Task: estimate the WC result for RuNiCo2 [No. 123].
Answer: DOS near E_F (about ±0.2 eV) 1.379 states/eV per atom, Fermi-surface average of v_F 2.764 10⁵ m/s, spin polarization near E_F 5.87 % and maximum local spin moment 1.241 μ_B

Q: What does HSE06@PBE give for Mo2SSe3 [No. 156] (+1.5% isotropic strain within the (0001) plane)?
A: The theoretical lowest direct bandgap is 1.495 eV.

Q: What does GW (G0W0 from PBEsol) give for beta-sodium disulfide (+3% equibiaxial strain in (0001), other strain components zero)?
A: The theoretical energy gap is 2.9 eV.

Q: What does DFT (PBEsol) give for CoCu3Al3 [Imm2]?
A: The theoretical energy gap is 0.0 eV.

Task: estimate the MS2 result for Sr2ZrTiO6 [P4mm].
Answer: theoretical lowest direct bandgap 2.694 eV

Q: What does PBE0@PBE give for Ge2Y2Te5 [No. 164] (-0.5% strain applied along the [1-100] axis)?
A: The theoretical energy gap is 1.9 eV.

Task: estimate the revPBE result for FeZnO2 [No. 12] (cell parameters taken from FeNiO2).
Answer: net magnetic moment μ 0.0 Bohr magnetons per atom

Q: What does MACE-MPA-0 (machine-learned potential) give for TaSbO5 [P2/m]?
A: The incompressibility is 176 GPa.

Task: estimate the mBJ result for B1 lithium chloride (at 12 GPa) (remark: doubtful).
Answer: m_h* (harmonic average over directions) 1.157 m_e

Q: What does DFT (PBE) give for SnGeCO [No. 160] (remark: doubtful: it includes the strain energy of another functional's geometry)?
A: The E_form is 0.1 eV/atom.

Q: What does RPBE give for niobium diarsenide [No. 139]?
A: The DOS near E_F (about ±0.2 eV) is 0.493 states/eV per atom and the Fermi-surface average of v_F is 7.884 10⁵ m/s.

Q: What does DFT (PBE) give for lead metastannate [No. 87]?
A: The theoretical energy gap is 1.4 eV.
When PbSnO3 (Fd-3m) is measured, the band gap is 2.8 eV (powder, UV-vis diffuse reflectance).

Q: What does BLYP give for Co2OS [No. 187] (at 5 GPa)?
A: The average volume per atom is 11 A^3/atom.

Q: What does MACE-MPA-0 (machine-learned potential) give for protactinium nitride [No. 186]?
A: The incompressibility is 105 GPa.

Task: estimate the DFT (PBEsol) result for TiYO3 [P3m1] (at 10 GPa).
Answer: a 3.432 Å, length of lattice vector c 5.338 Å, ρ_calc 5.634 g/cm³, nearest-neighbor distance averaged over all atoms 2.081 Å and mean Ti-site bond distance (CN = 7) 2.164 Å

Q: What does PET-MAD-S 1.6+D3(BJ) (machine-learned potential) give for tribarium tungstate [No. 148]?
A: The C44 is 20.10 GPa, the ν_VRH is 0.376, the polycrystalline longitudinal sound velocity is 4.508 km s⁻¹, the speed of sound (shear waves, polycrystal) is 2.011 km s⁻¹ and the Debye temperature from elastic constants is 256.7 K.

Q: What does r2SCAN meta-GGA give for α-aluminum hydride (+2% strain applied along the [0001] axis)?
A: The m_e* is 0.33 m_e.

Q: What does PET-OMat-S (machine-learned potential) give for ScInN2 [No. 187]?
A: The incompressibility is 147 GPa.

Task: estimate the HSE06@PBE result for NaLiClBr [No. 160] (-2.25% strain applied along the [0001] axis).
Answer: theoretical lowest direct bandgap 5.710 eV

Q: What does HSE06 hybrid DFT give for GeSi3 [R-3m]?
A: The theoretical energy gap is 1.0 eV.

Q: What does DFT (PBE) give for cubic perovskite SrNbO3?
A: The ρ_calc is 5.661 g/cm³, the nearest-neighbor distance averaged over all atoms is 2.199 Å, the a is 4.062 Å and the mean Nb-site bond distance (CN = 6) is 2.031 Å.
In the lab, it shows a = 4.02 Å (cubic perovskite).

Task: estimate the DFT-LDA result for δ-hafnium nitride (at 5 GPa).
Answer: DOS near E_F (about ±0.2 eV) 0.289 states/eV per atom and Fermi-surface average of v_F 11.36 10⁵ m/s

Q: What does DFT (PBE) give for FeNbO4 [Cmmm] (remark: not the ground state; doubtful: it includes the strain energy of another functional's geometry)?
A: The E_form is -2.0 eV/atom.

Q: What does PET-OMat-S (machine-learned potential) give for AgCu2Al3 [No. 10] (+1.5% shear deformation between [100] and [010])?
A: The total energy per atom referenced to zero strain is 0.361 meV/atom and the shear component of the stress tensor is 0.549 GPa.